Compound & Space group & Functional & Cell volume per atom [Å^3/atom] & experiment \\
\hline
Ag$_2$HfTe$_3$ & C2/m & r2SCAN+rVV10 & 27.5 & - \\
Pr$_2$InN & Cmcm & r²SCAN & 23.5 & - \\
CrCo$_2$B$_4$ & Immm & r²SCAN & 7.6 & - \\
ZrPd$_2$ & I4/mmm & r²SCAN & 17.2 & - \\
ZrTe$_4$ & I4$_1$/amd & r²SCAN & 31.4 & - \\
BiGaTeO6 & P-31c & HSE06 & 12.8 & - \\
NiCu$_7$ & Fm-3m & r²SCAN & 11.3 & - \\
Ba$_6$PtCu & Amm2 & r²SCAN & 46.9 & - \\
Sc2RuCd & P4/mmm & r²SCAN & 19.2 & - \\
Cu$_2$GeTeS$_2$ & Imm2 & HSE06 & 21.2 & - \\
Mg$_2$SnS$_4$ & Pnma & r2SCAN+rVV10 & 21.6 & - \\
Li4Ba3Bi4 & Immm & r2SCAN+rVV10 & 30.1 & - \\
Y4GeS3 & Cmmm & r²SCAN & 22.3 & - \\
Hf$_2$Mn$_3$Si & P6$_3$/mmc & r²SCAN & 15.1 & - \\
LiSbS & P4/nmm & HSE06+D3 & 21.3 & - \\
MgHgSe$_2$ & I-42d & r²SCAN & 27.7 & - \\
Sn$_2$Te$_3$ & P-3m1 & optB86b-vdW & 31.8 & - \\
Lu$_6$FeBi$_2$ & P-62m & r2SCAN+rVV10 & 25.6 & - \\
BaAg$_2$GeS$_4$ & I-42m & HSE06 & 23.9 & volume 23.36 Å³/atom (diffraction) \\
AlTi$_2$O$_5$ & Cmcm & HSEsol & 10.7 & - \\
melilite-type Ho$_2$Be$_2$SiO$_7$ & - & r²SCAN & 10.4 & volume 10.52 Å³/atom (diffraction) \\
LiCuAl$_2$Se$_4$ & I-4 & r²SCAN & 22.2 & - \\
RhCu$_2$Ga$_7$ & P4/mnc & r²SCAN & 15.3 & - \\
antiperovskite La$_3$InO & Pm-3m & r2SCAN+rVV10 & 25.9 & - \\